Crystal; Space group; Case; Theory; Remark; Highest optical phonon frequency at Γ [cm⁻¹]; measured
LaYO2; R-3m; P = 1.5 GPa; r²SCAN; without LO-TO splitting; 576; -
Hf2TiSiO8; I-4m2; P = 9 GPa; GGA-PBEsol; without LO-TO splitting; 1004; -
ZrTiAs2; P-6m2; -; PET-OMat-S (machine-learned potential); without LO-TO splitting; 280; -
Ti3Au; P4/mmm; (001) biaxial strain, ε = -1%; r²SCAN; without LO-TO splitting; 268; -
Mn6SiGe2; P-62m; -; GGA-PBEsol; without LO-TO splitting; 487; -
Al2Te3; Cc; -; GGA-PBEsol; without LO-TO splitting; 353; -
TiNiSi; P-62m; -; GGA-PBEsol; without LO-TO splitting; 439; -
full-Heusler Co2FeAl; -; ε_[111] = -1.5%, uniaxial; r²SCAN; without LO-TO splitting; 381; -
carborundum (SiC); Imm2; P = 4 GPa; GGA-PBEsol; without LO-TO splitting; 945; SiC (3C (zinc blende), F-43m) at ambient pressure: highest zone-centre phonon = 797.5 cm⁻¹ (292 K, FTIR reflectance)
Ir5Ni; P4/mmm; (110) biaxial strain, ε = -2%; SevenNet-0 (machine-learned potential); without LO-TO splitting; 169; -
TiAuIn2; P4/mmm; -; BLYP; without LO-TO splitting; 182; -
MoPt4; I4/m; (001) biaxial strain, ε = +0.5%; GGA-PBEsol; without LO-TO splitting; 173; -